Simulation summary

Within r2SCAN, InAlAg2O4 (space group P2/m) is found to have a hole effective mass (harmonic mean over directions) of 0.760 m₀.
MoRu2Zn (space group Fm-3m) was studied in MACE-MPA-0 (machine-learned potential), where its volume per atom equals 14.3 Å3/atom.
CoPt5 (space group Cmmm) was studied in EAM (force field) (remark: without LO-TO splitting), where its highest-frequency Γ mode without LO–TO splitting equals 202 cm^-1.
In the lab, NiCO3 (R-3c) shows an ordered moment of 1.9 μB (for Ni, at 4.5 K, by neutron diffraction, on a powder). nickel carbonate (NiCO3) (space group R-3c) (+1% uniaxial strain along [1-100]) was studied in PBEsol (remark: not the ground state), where its largest atomic spin magnetic moment equals 1.592 Bohr magnetons, its energy difference ΔE with respect to the unstrained lattice equals 0.583 meV/atom and its uniaxial tensile stress (negative in compression) equals 2.357 GPa.
Within TM, AlLaH6 (space group R-3m) is found to have a ΔE_f of -0.33 eV per atom.
Ni6Pd4Co3Fe (space group Pm) was studied in EAM (force field), where its G_Hill equals 55.78 GPa, its VRH-averaged elastic modulus E equals 149.4 GPa, its Voigt-Reuss-Hill Poisson ratio ν_VRH equals 0.340, its longitudinal wave velocity of the polycrystalline aggregate equals 4.864 km/s, its transverse wave speed c_T in a polycrystalline solid equals 2.397 km/s and its θ_D from elastic constants equals 346.7 K.
Fe7Pd (space group I4/mmm) was studied in r2SCAN, where its bulk modulus equals 180 GPa.
Within WC, In3Sc4N7 (space group I4/mmm) is found to have a hole effective mass (harmonic mean over directions) of 0.475 m₀.
Within HSEsol, phosphorus pentachloride (PCl5) (space group P4/nmm) is found to have a calculated min. direct gap of 2.473 eV.
Fe9Al2Ga (space group P-3m1) was studied in HSE06, where its calculated band gap E_g equals 0.00 eV.
Within PBEsol+SOC, cubic Laves phase Rh2Pu is found to have a density of states N(E) averaged over approximately E_F ± 0.2 eV of 2.161 states/eV per atom, a largest atomic spin magnetic moment of 4.500 Bohr magnetons and a maximum absolute m_orb over all atomic sites of 2.505 Bohr magnetons.
NiVAs (space group Pnma) was studied in rMS-RPBEl, where its density of states N(E) averaged over approximately E_F ± 0.4 eV equals 0.785 states/eV per atom.